DFT results

Cs3PdC2 (space group P6322) / DFT (r2SCAN) / volume 38.3 Å³/atom
T2-Ta5SiB2 / DFT (r2SCAN) / volume 13.9 Å³/atom
barium tetraborate (space group P2/c) / DFT (r2SCAN) / volume 12.6 Å³/atom
SnGeOs2S2 (space group Pm) / DFT (r2SCAN) / volume 17.2 Å³/atom
TiV4B4P3 (space group P-6m2) / r2SCAN+rVV10 / volume 10.5 Å³/atom
Pd2AsI2 (space group R3m) / DFT-PBE / volume 26.8 Å³/atom
LaZnIn3 (space group I4mm) / DFT (r2SCAN) / volume 25.0 Å³/atom
RhHg2 (space group P4/mmm) / DFT-PBE / volume 22.0 Å³/atom; vs observed: volume 20.70 Å³/atom (diffraction)
Ba2PtI2 (space group R-3m) / r2SCAN+rVV10 / volume 42.0 Å³/atom
Zr2NbO2N3 (space group Cmcm) / DFT (r2SCAN) / volume 13.7 Å³/atom
Tc2FeP4 (space group C2/m) / DFT-PBEsol / volume 13.2 Å³/atom
SrGeS2 (space group P21/m) / DFT (r2SCAN) / volume 29.2 Å³/atom